SmCd2Ga2 intermetallic (space group Pmma, orthorhombic); the Hubbard-I limit (on PBEsol, with multiplets scaled to measurement); unoccupied 4f state energy measured from the Fermi energy 0.83 eV; lanthanide valence in the Hubbard-I approximation 3
SmAgSb2 (space group P4/nmm); the Hubbard-I limit (on PBEsol, with multiplets scaled to measurement); unoccupied 4f state energy measured from the Fermi energy 1.07 eV; lanthanide valence in the Hubbard-I approximation 3